DFT results

formula; space group; system; method; remark; result; lab value
LuVO3; Imma, No. 74; -; GGA-PBE; -; "electronic DOS in a window of about ±0.2 eV centered on the Fermi energy 0.528 states/eV per atom; spin polarisation near the Fermi level 99.89 %; largest on-site spin moment 1.792 μB"; LuVO3 (Pnma): ordered moment 1.2 μB (single crystal, for V, single-crystal neutron diffraction and spherical neutron polarimetry)
WMn2Al; Fm-3m, No. 225; -; GGA-PBE; -; "electronic DOS in a window of about ±0.2 eV centered on the Fermi energy 0.743 states/eV per atom; ⟨vF⟩ 2.315 10⁵ m/s; spin polarisation near the Fermi level -77.86 %; largest on-site spin moment 0.619 μB; free-carrier plasma energy averaged over all directions 3.083 eV; ρ × λ (directional average) 13.30 10⁻¹⁶ Ω m²"; -
Heusler ScCu2In; Fm-3m, No. 225; -; GGA-PBE; -; "electronic DOS in a window of about ±0.2 eV centered on the Fermi energy 0.384 states/eV per atom; ⟨vF⟩ 6.076 10⁵ m/s; modulus of rigidity (Hill average) 44.77 GPa; Hill-averaged Young's modulus 116.3 GPa; elastic stiffness coefficient c11 126.9 GPa; elastic stiffness coefficient c12 80.97 GPa"; -
Pb3Si5; Pmm2, No. 25; -; r²SCAN; -; electronic DOS in a window of about ±0.2 eV centered on the Fermi energy 0.206 states/eV per atom; -
ReRh; P4/mmm, No. 123; under uniaxial strain of +2% in the [110] direction; GGA-PBE; -; "electronic DOS in a window of about ±0.2 eV centered on the Fermi energy 0.977 states/eV per atom; ⟨vF⟩ 4.909 10⁵ m/s; elastic strain energy 6.019 meV atom⁻¹; axial stress under uniaxial loading (tensile positive) 6.551 GPa"; -
rock-salt ScP; Fm-3m; -; optB88-vdW; -; "electronic DOS in a window of about ±0.2 eV centered on the Fermi energy 0.124 states/eV per atom; modulus of rigidity (Hill average) 67.19 GPa; Hill-averaged Young's modulus 165.8 GPa; elastic stiffness coefficient c11 235.2 GPa; elastic stiffness coefficient c12 38.33 GPa; elastic stiffness coefficient c44 51.81 GPa"; -
ZrMoN2; P-3m1, No. 164; -; LDA (VWN); -; "electronic DOS in a window of about ±0.2 eV centered on the Fermi energy 0.315 states/eV per atom; ⟨vF⟩ 3.635 10⁵ m/s"; -
WMo; Cmmm; +2% biaxial strain in the (001) plane; GGA-PBEsol; doubtful: the k-mesh, or the interpolation on it, may be too coarse; electronic DOS in a window of about ±0.2 eV centered on the Fermi energy 0.531 states/eV per atom; -
HfZrTi2N4; R3m; -; AM05; -; electronic DOS in a window of about ±0.2 eV centered on the Fermi energy 0.349 states/eV per atom; -
CoPdPt2Ge2Si2; I4mm; +0.5% biaxial strain in the (001) plane; LAK; -; electronic DOS in a window of about ±0.2 eV centered on the Fermi energy 0.187 states/eV per atom; -
VHfS2Se2; P-3m1; -; PBE+D3(BJ); -; "electronic DOS in a window of about ±0.2 eV centered on the Fermi energy 0.378 states/eV per atom; spin polarisation near the Fermi level 68.41 %; largest on-site spin moment 1.199 μB"; -
AuCu3Sn4; C2/m, No. 12; -; GGA-PBEsol; -; electronic DOS in a window of about ±0.2 eV centered on the Fermi energy 0.316 states/eV per atom; -
fcc Ir; Fm-3m, No. 225; external pressure of 4 GPa; GGA-PBE; -; "electronic DOS in a window of about ±0.2 eV centered on the Fermi energy 0.923 states/eV per atom; ⟨vF⟩ 7.861 10⁵ m/s"; -
GeSi2C2; R3m, No. 160; -; rev-vdW-DF2; -; electronic DOS in a window of about ±0.2 eV centered on the Fermi energy 0.116 states/eV per atom; -
Si5Ge3Sn2; R3m, No. 160; biaxially strained by +1.5% in the (0001) plane, cell otherwise fixed; GGA-PBEsol; -; electronic DOS in a window of about ±0.2 eV centered on the Fermi energy 0.046 states/eV per atom; -
Ru2NiAl3; P-3m1, No. 164; -; GGA-PBE; -; "electronic DOS in a window of about ±0.2 eV centered on the Fermi energy 0.240 states/eV per atom; free-carrier plasma energy averaged over all directions 4.887 eV; in-plane Drude plasma frequency 5.093 eV; ħω_p,c 4.447 eV; ρ × λ (directional average) 15.14 10⁻¹⁶ Ω m²; in-plane ρ0 × λ (⊥ c) 14.16 10⁻¹⁶ Ω m²"; -